DFT results

Task: estimate the LDA result for C₁₄H₁₂CoN₂O₁₀ in P-1 (4 GPa).
Answer: largest spin moment on one atom 1.663 μB

Q: What does r²SCAN give for Mg₂Pt₉Ir in P4/mmm (remark: doubtful)?
A: The largest spin moment on one atom is 0.899 μB.

Task: estimate the PBE+U result for RbK₂Co₃F₉ in P1.
Answer: largest spin moment on one atom 2.820 μB

Task: estimate the HSE06 result for CsLiFeS₂ in Cmme (parallel magnetic moments).
Answer: largest spin moment on one atom 3.446 μB

Q: What does HSE06 give for UPd₂Si₂ in I4/mmm ((001)-plane biaxial strain: +3.6%, cell clamped out of plane) (remark: doubtful: the result may have an error that comes from the set-up or the analysis)?
A: The largest spin moment on one atom is 2.555 μB.
In the lab, unstrained UPd2Si2 (ThCr2Si2 type, I4/mmm) shows an ordered moment of 1.9 μB (for U, 8 K, elastic neutron scattering).

Q: What does r²SCAN give for AgFe₂SbTe₄ in Aem2 (-2.4% (001) biaxial strain) (remark: doubtful: it relaxed to a cell whose proportions differ from the given one's by over 8%)?
A: The largest spin moment on one atom is 3.269 μB, the energy relative to the unstrained cell is 3.280 meV/atom and the mean in-plane stress, positive in tension is -0.775 GPa.

Task: estimate the HSE06 result for FeVSb₂O₈F₂ in P-1 (in the unit cell of FeVP₂O₈F₂).
Answer: largest spin moment on one atom 2.763 μB

Q: What does PBEsol give for Co₂PtPd in P4/mmm (antiferromagnetic order between adjacent (100) planes)?
A: The largest spin moment on one atom is 1.763 μB and the density of states within about 0.4 eV of the Fermi level is 1.633 states/eV per atom.

Task: estimate the r2SCANh result for LiY₂RuO₆ in C2/m (20 GPa).
Answer: largest spin moment on one atom 2.066 μB

Q: What does TASK give for Rb₂MnBr₄ in I4/mmm (remark: not the ground state)?
A: The largest spin moment on one atom is 4.559 μB.

Q: What does mTASK give for RbCeS₂ in R-3m ([11-20]–[0001] shear strain: +4.5%)?
A: The largest spin moment on one atom is 0.990 μB.

Q: What does AM05 give for Mn₂N in P-31m (120° spin structure)?
A: The largest spin moment on one atom is 1.540 μB.
When Mn2N (orthorhombic, Pbcn) is measured, the ordered moment is 1.6 μB (for Mn, 120 K).

Q: What does B1WC give for SrBiFeSnO₆ in R3 (remark: not the ground state)?
A: The largest spin moment on one atom is 4.144 μB.

Task: estimate the r2SCAN+SOC result for Cs₂NaVI₆ in P-3m1 ([1-100]–[0001] shear strain: +4.5%).
Answer: largest spin moment on one atom 2.069 μB and largest orbital moment on one atom, in size 0.038 μB

Task: estimate the r²SCAN result for ilmenite NiTiO₃ (under uniaxial strain of -1% in the [0001] direction).
Answer: largest spin moment on one atom 1.641 μB, energy relative to the unstrained cell 0.809 meV/atom and uniaxial stress, positive in tension -2.305 GPa
Experiment gives unstrained NiTiO3 (trigonal, R-3) an ordered moment of 2.2 μB (for Ni, 4.2 K).

Q: What does revM11 give for AuFeClBr3 in P1?
A: The largest spin moment on one atom is 4.008 μB.

Task: estimate the LDA result for Li₂MnCl₄ in I-42m (+2.4% (001) biaxial strain).
Answer: largest spin moment on one atom 4.158 μB, magnetocrystalline anisotropy (positive for an easy axis) 0.000 meV/atom, magnetocrystalline anisotropy per volume (positive for an easy axis) -0.003 MJ/m³, orbital moment of the most magnetic element 0.007 μB, energy relative to the unstrained cell 0.521 meV/atom and mean in-plane stress, positive in tension 0.243 GPa

Q: What does HSE06 give for FeCoCl3I in P1?
A: The largest spin moment on one atom is 3.584 μB.

Task: estimate the HSEsol result for CuCr₂S₄ in P2/m.
Answer: largest spin moment on one atom 3.032 μB

Task: estimate the AM05 result for spinel Ni₂GeO₄ (7.5 GPa).
Answer: largest spin moment on one atom 1.535 μB
Measurements on Ni2GeO4 (spinel, Fd-3m) at ambient pressure find an ordered moment of 2.2 μB (for Ni, neutron diffraction).

Task: estimate the AM05 result for CuAu-I-type PtMn (+3% (100) biaxial strain).
Answer: largest spin moment on one atom 3.527 μB
As measured, unstrained PtMn (P4/mmm) has an ordered moment of 4.3 μB (powder, for Mn, 295 K, neutron diffraction).

Q: What does WC give for TlNiAlF6 in P312 (+3.6% biaxial strain in the (0001) plane)?
A: The largest spin moment on one atom is 1.703 μB.

Q: What does PBEsol+U give for Y₂MnZrS₆ in R3 (parallel magnetic moments)?
A: The largest spin moment on one atom is 4.477 μB.

Q: What does AM05 give for Sr₂CuN₂O₈ in C2/m?
A: The largest spin moment on one atom is 0.004 μB.

Q: What does LDA give for TiNi₇ in P-6m2 (in the unit cell of VNi₇)?
A: The largest spin moment on one atom is 0.207 μB.

Task: estimate the PBEsol+U+SOC result for BeMnTe₂ in I-42d.
Answer: largest spin moment on one atom 4.495 μB and largest orbital moment on one atom, in size 0.016 μB

Q: What does r²SCAN give for NaTbTe₂ in R-3m?
A: The largest spin moment on one atom is 5.769 μB.

Task: estimate the PBEsol+SOC result for UPt in Cmcm (+1.2% (001) biaxial strain) (remark: doubtful: a label or description may not fit the structure that was computed).
Answer: largest spin moment on one atom 0.604 μB

Q: What does PBEsol give for SrCuCrS₃ in Cmcm (parallel magnetic moments)?
A: The largest spin moment on one atom is 2.862 μB.

Q: What does optB86b-vdW+U give for UO₂Br in Cmcm (under uniaxial strain of +2.4% in the [100] direction)?
A: The largest spin moment on one atom is 1.089 μB, the energy relative to the unstrained cell is 12.55 meV/atom and the uniaxial stress, positive in tension is 7.803 GPa.

Q: What does PBEsol+SOC give for C₁₂H₂₄MnN₆O₂S₄ in P2₁/c (4 GPa)?
A: The largest spin moment on one atom is 4.327 μB and the largest orbital moment on one atom, in size is 0.002 μB.

Q: What does r²SCAN give for K₃MnSi₂O₇ in P-1?
A: The largest spin moment on one atom is 3.750 μB.